DFT results

## ordered EuSe$_{0.5}$Te$_{0.5}$ [R$\bar{3}$m], +0.8% biaxial strain in the (0001) plane
SevenNet-l3i5 (machine-learned potential) results
cell volume per atom: 32.7 Å3/atom

## CGeSi4 [Imm2], +1.5% uniaxial strain along [100]
GFN1-xTB (tight binding) results
cell volume per atom: 18.2 Å3/atom

## InI3 [P21/c], +3% biaxial strain in the (001) plane
rev-vdW-DF2 results
cell volume per atom: 44.0 Å3/atom

## ZrTi$_3$Si$_3$Ge [Pm]
PET-OMat-S (machine-learned potential) results
cell volume per atom: 16.0 Å3/atom

## magnesium tin nitride [P3m1]
PBE results
cell volume per atom: 14.4 Å3/atom

## TaW$_4$C$_5$ [P$\bar{6}$m2]
SevenNet-l3i5 (machine-learned potential) results
cell volume per atom: 10.7 Å3/atom

## zirconium orthogermanate [I$\bar{4}$m2], +4.5% biaxial strain in the (110) plane
rigid-ion Morse (force field) results
remark: doubtful: it relaxed to a cell whose proportions differ from the given one's by over 8%
cell volume per atom: 12.9 Å3/atom
lab value: unstrained ZrGeO4 (I41/a): volume = 10.41 Å³/atom (diffraction)

## Pb$_2$HfTiO$_6$ [Pmm2], +2% uniaxial strain along [010]
SevenNet-l3i5 (machine-learned potential) results
cell volume per atom: 14.0 Å3/atom

## Mg$_2$Hg$_3$SeTe$_4$ [Imm2]
PBEsol results
cell volume per atom: 32.9 Å3/atom

## ordered Sc$_{0.75}$In$_{0.25}$N [C2/m]
LDA results
cell volume per atom: 11.3 Å3/atom

## CsNaCrF$_6$ [Imma]
PBE+U results
cell volume per atom: 17.3 Å3/atom

## KGdIr$_2$S$_6$ [P4/mmm]
PET-OMat-S (machine-learned potential) results
cell volume per atom: 20.4 Å3/atom

## CuAuO$_2$ [R$\bar{3}$m], at 6 GPa
r²SCAN results
cell volume per atom: 11.3 Å3/atom

## CsBa$_2$AsCl$_2$ [P$\bar{6}$m2], +0.75% uniaxial strain along [11-20]
MACE-MPA-0 (machine-learned potential) results
cell volume per atom: 39.5 Å3/atom

## CuPt-ordered InP$_{0.5}$As$_{0.5}$, -1.5% biaxial strain in the (0001) plane
PET-OMAD-S+D3(BJ) (machine-learned potential) results
cell volume per atom: 25.5 Å3/atom

## ordered Si$_{0.5}$Ge$_{0.5}$ [P3m1], +3.6% biaxial strain in the (0001) plane
LDA results
cell volume per atom: 22.0 Å3/atom

## LaTaN$_2$O [Fmmm], +2% uniaxial strain along [010]
PET-MAD-S 1.6 (machine-learned potential) results
cell volume per atom: 13.2 Å3/atom

## Nd$_2$ZnO$_4$ [I4/mmm]
PBE results
cell volume per atom: 13.4 Å3/atom

## MgZnTe2 [P1], Cm order with 58% unlike pairs
PET-OMat-S (machine-learned potential) results
cell volume per atom: 32.0 Å3/atom

## Sc$_2$O$_2$Se [I4/mmm]
MACE-MPA-0 (machine-learned potential) results
cell volume per atom: 14.9 Å3/atom

## ScCu$_2$GaO$_4$ [P$\bar{3}$m1], +0.8% uniaxial strain along [0001]
MACE-MPA-0 (machine-learned potential) results
cell volume per atom: 12.5 Å3/atom

## In2Al2N3P [Pmm2]
PBEsol results
cell volume per atom: 14.8 Å3/atom

## LiCdH$_2$ [P4/mmm]
SevenNet-l3i5 (machine-learned potential) results
cell volume per atom: 11.1 Å3/atom

## WNi$_2$ [I4/mmm]
PBE results
cell volume per atom: 12.5 Å3/atom

## zirconium oxide sulfide [P2$_1$3]
SCAN results
cell volume per atom: 15.6 Å3/atom
lab value: volume = 15.40 Å³/atom (diffraction)

## ordered InAs$_{0.5}$Sb$_{0.5}$ [R$\bar{3}$m]
PET-OMAD-S (machine-learned potential) results
cell volume per atom: 25.0 Å3/atom

## PbFCl [F$\bar{4}$3m]
PBE results
cell volume per atom: 24.1 Å3/atom
lab value: PbFCl (P4/nmm): volume = 20.31 Å³/atom (diffraction)

## ordered Hf$_{0.5}$Ti$_{0.5}$N [P$\bar{6}$m2]
PBE results
cell volume per atom: 10.7 Å3/atom

## F2MoO4Ti [Pmmm, #47], at 2 GPa
PET-OMAD-S (machine-learned potential) results
cell volume per atom: 13.9 Å3/atom

## Cu$_5$Sn$_3$ [P$\bar{6}$m2]
PBE results
cell volume per atom: 17.4 Å3/atom

## GaScN2 [P3m1]
PBEsol results
cell volume per atom: 10.3 Å3/atom

## Sr$_2$ZrNbO$_6$ [P4/mmm]
SevenNet-0 (machine-learned potential) results
cell volume per atom: 14.3 Å3/atom